Computed values

| formula | symmetry | case | lab value | functional | remark | cell volume per atom [Å3/atom] |
|---|---|---|---|---|---|---|
| Ni2PF | P3m1 | - | - | GGA-PBEsol | - | 11.8 |
| ordered LiAlSi₀.₅Ge₁.₅O₆ | P1, No. 1 | - | - | GGA-PBE | - | 10.8 |
| ordered In₁.₅Ga₀.₅O₃ | R32, No. 155 | 50% unlike-species pairs, R32 ordering | - | SevenNet-l3i5 (machine-learned potential) | - | 12.5 |
| Y4Sc2InBN8 | Pm | - | - | GGA-PBE | - | 14.2 |
| Rb₃CuO₂ | P2₁/c, No. 14 | - | volume = 23.79 Å³/atom (diffraction) | PET-MAD-S 1.6 (machine-learned potential) | - | 23.5 |
| Nb₃Br₈ | R-3m, No. 166 | - | volume = 25.64 Å³/atom (diffraction) | PBE+D3(BJ) | - | 25.2 |
| Ga₅BN₆ | R3, No. 146 | - | - | r²SCAN | - | 10.3 |
| Pb2CaI6 | P3m1 | - | - | rev-vdW-DF2 | - | 42.0 |
| W₆Ag | Fmmm, No. 69 | (100)-plane biaxial strain: +0.8% | - | EAM (force field) | - | 16.4 |
| Pb₆Se₅Te | P3m1, No. 156 | - | - | GGA-PBE | - | 37.9 |
| ordered Al₀.₅Sc₀.₂₅In₀.₂₅N | R3m, No. 160 | - | - | GGA-PBE | - | 10.4 |
| Zr3CN2 | P-3m1 | +1% biaxial strain in the (0001) plane | - | GGA-PBEsol | - | 12.3 |
| ordered W₀.₅Mo₀.₅SSe | P-6m2, No. 187 | (0001)-plane biaxial strain: -0.5% | - | PET-OMAD-S+D3(BJ) (machine-learned potential) | - | 17.4 |
| VTi₃Si₄ | Pm, No. 6 | - | - | LDA | - | 13.8 |
| YScAl₂N₄ | Fmmm, No. 69 | - | - | SevenNet-0 (machine-learned potential) | - | 11.0 |
| MoAl12 | Im-3 | - | - | GGA-PBE | - | 16.8 |
| W₂MoO₉ | Cmmm, No. 65 | - | - | PET-MAD-S 1.6 (machine-learned potential) | - | 14.9 |
| ordered Mg₀.₄Zn₀.₆O | Cm, No. 8 | (001)-plane biaxial strain: -1% | - | GGA-PBE | - | 12.2 |
| HfO₂ | P4₂/nmc, No. 137 | +1.6% axial strain in the [100] direction | unstrained HfO2 (P21/c): volume = 11.53 Å³/atom (diffraction) | vdW-DF2 | - | 12.1 |
| SnWTe₄ | P2/m, No. 10 | - | - | r²SCAN | - | 30.7 |
| ordered Si₀.₅Ge₀.₅ | R-3m, No. 166 | (11-20)-plane biaxial strain: -1.5% | - | Tersoff (force field) | - | 20.8 |
| ordered Sn₀.₁Si₀.₄Ge₀.₅ | I-4m2, No. 119 | (001)-plane biaxial strain: -2.4% | - | GGA-PBEsol | - | 22.1 |
| ZrSiO₄ | P2₁2₁2, No. 18 | - | ZrSiO4 (I41/amd): volume = 10.94 Å³/atom (diffraction) | rigid-ion Morse (force field) | - | 10.5 |
| ordered Cd₀.₂₅Zn₀.₇₅S | P3m1, No. 156 | (0001)-plane biaxial strain: -1.5% | - | GGA-PBEsol | - | 20.1 |
| WO₃ | R-3c, No. 167 | - | WO3 (P21/c): volume = 13.22 Å³/atom (diffraction) | CHGNet 0.3.0 (machine-learned potential) | doubtful | 14.4 |
| GaSn3 | Fm-3m | - | - | PET-OMat-S (machine-learned potential) | - | 26.0 |
| FeNi2O4 | Fd-3m | - | - | WC | doubtful | 9.2 |
| delafossite AgCoO₂ | R-3m, No. 166 | - | - | GGA-PBEsol | - | 10.5 |
| Zn₃STe₂ | Cm, No. 8 | (010)-plane biaxial strain: -3% | - | PET-OMat-S (machine-learned potential) | - | 25.2 |
| ordered InP₀.₂As₀.₈ | Cm, No. 8 | (001)-plane biaxial strain: -4.5% | - | GGA-PBEsol | - | 26.3 |
| IrPdSi₂ | Pmm2, No. 25 | - | - | PET-OMat-S (machine-learned potential) | doubtful: it relaxed to a cell whose proportions differ from the given one's by over 8% | 14.2 |
| PdAuAgIn | F-43m, No. 216 | (111)-plane biaxial strain: -1.5% | - | LDA | - | 16.3 |